monoclinic Ta<sub>5</sub>VC<sub>2</sub>N<sub>4</sub> (Cm) | PET-OMat-S (machine-learned potential) | V/N: 11.4 Å3/atom
tetragonal K<sub>4</sub>SrSe<sub>2</sub>F<sub>2</sub> (P4/mmm) | SevenNet-l3i5+D3(BJ) (machine-learned potential) | V/N: 38.4 Å3/atom
monoclinic Na<sub>2</sub>ZnSe<sub>2</sub> (P2<sub>1</sub>/c) | SevenNet-l3i5 (machine-learned potential) | V/N: 24.9 Å3/atom
hexagonal CaAgAs (P6<sub>3</sub>/mmc) | DFT (PBEsol) | V/N: 21.7 Å3/atom [expt.: CaAgAs (P-62m): volume 21.32 Å³/atom (diffraction)]
α-quartz SiO2 (P3221), at 8 GPa | DFT (PBEsol) | V/N: 10.9 Å3/atom [expt.: SiO2 (P3221) at ambient pressure: volume 12.55 Å³/atom (diffraction)]
monoclinic InGa<sub>2</sub>AlP<sub>4</sub> (Pm), biaxially strained by +1.5% in the (010) plane | CHGNet 0.3.0 (machine-learned potential) | V/N: 22.1 Å3/atom
orthorhombic Ga<sub>2</sub>AlAs<sub>3</sub> (Imm2), biaxially strained by +3% in the (001) plane | PET-OMat-S (machine-learned potential) | V/N: 24.5 Å3/atom
KSn2Cl5 (I4/mcm), at 1 GPa | DFT (r2SCAN) | V/N: 26.7 Å3/atom
monoclinic CoPd<sub>3</sub>Si<sub>4</sub> (Pm), external pressure of 8 GPa | PET-OMat-S (machine-learned potential) | V/N: 13.5 Å3/atom
cubic SnOS (P2<sub>1</sub>3) | DFT (PBEsol) (remark: doubtful) | V/N: 15.6 Å3/atom
Co5Pd3 (P-6m2), -0.5% uniaxial strain along [0001] | MEAM (force field) | V/N: 12.6 Å3/atom
tetragonal TiMoAgCu<sub>2</sub> (I4mm) | LAK | V/N: 15.3 Å3/atom
orthorhombic CsTlClF<sub>2</sub> (Imm2) | r2SCAN+D3(BJ) | V/N: 25.5 Å3/atom
monoclinic Cu<sub>2</sub>H<sub>2</sub>OS (Pm), under uniaxial strain of -2.4% in the [010] direction | DFT (PBE) | V/N: 11.8 Å3/atom
orthorhombic Al<sub>4</sub>PAs<sub>2</sub>Sb (Pmm2), under uniaxial strain of +1.6% in the [100] direction | rSCAN | V/N: 23.9 Å3/atom
PbGa4Te7 (P-3m1) | PBE+D3(BJ) | V/N: 26.9 Å3/atom
rhombohedral MnFe<sub>3</sub> (R-3m), biaxially strained by +1% in the (11-20) plane | MEAM (force field) | V/N: 12.0 Å3/atom
1T-hafnium disulfide (P-3m1) | DFT-LDA | V/N: 20.7 Å3/atom
cadmium gallate spinel, biaxially strained by -0.5% in the (001) plane | DFT (PBEsol) | V/N: 11.5 Å3/atom
Cu2Ni3Sn2 (Cm), -1.2% biaxial strain in the (100) plane | PET-OMAD-S (machine-learned potential) | V/N: 14.6 Å3/atom
chalcopyrite copper aluminum ditelluride | SevenNet-l3i5 (machine-learned potential) | V/N: 28.0 Å3/atom
tetragonal Te<sub>2</sub>MoO<sub>9</sub> (P4/mmm), external pressure of 7.5 GPa | DFT (PBE) | V/N: 13.4 Å3/atom
ZnLu2O4 (I4/mmm) | PET-MAD-S 1.6 (machine-learned potential) | V/N: 11.8 Å3/atom
tetragonal Fe<sub>6</sub>Co<sub>6</sub>PtNi (P4mm), under uniaxial strain of +3% in the [100] direction | DFT (PBE) | V/N: 11.9 Å3/atom
rhombohedral Hf<sub>3</sub>TiN<sub>4</sub> (R-3m), biaxially strained by +0.8% in the (10-10) plane | PET-MAD-S 1.6 (machine-learned potential) | V/N: 11.2 Å3/atom
monoclinic Fe<sub>6</sub>Co<sub>2</sub>PtNi<sub>3</sub> (Pm), biaxially strained by +1.2% in the (001) plane | DFT (PBE) | V/N: 11.9 Å3/atom
rhombohedral Al<sub>4</sub>C<sub>2</sub>Sn (R3m) | DFT-LDA | V/N: 15.0 Å3/atom
monoclinic Hf<sub>2</sub>TiZrO<sub>8</sub> (P2/m) | SevenNet-l3i5 (machine-learned potential) | V/N: 12.4 Å3/atom
monoclinic Ag<sub>2</sub>In<sub>2</sub>SSe<sub>3</sub> (C2) | DFT-LDA | V/N: 25.5 Å3/atom
cubic MnPdAgIn (F-43m) | MACE-MPA-0 (machine-learned potential) | V/N: 17.3 Å3/atom
Mo3ZrNb2N6 (P3m1) | DFT (r2SCAN) | V/N: 10.6 Å3/atom
K2MgHfO4 (C2/m), -1% uniaxial strain along [001] | DFT (PBE) | V/N: 14.0 Å3/atom